zinc-blende CdTe in F-43m by WC -> theoretical direct band gap 0.610 eV; vs expt.: band gap 1.56 eV (zincblende, 300 K)
MgGeO3 in R-3c by mBJ -> theoretical direct band gap 4.485 eV; vs expt.: MgGeO3 (Pbca): optical gap 5.68 eV (polycrystal, 295 K, diffuse reflectance)
Al2GaPSb2 in Cm by HSE06@PBE -> theoretical direct band gap 1.466 eV
sodium hexafluoroantimonate (NaSbF6) in Fm-3m, at 6 GPa by PBEsol -> theoretical direct band gap 5.274 eV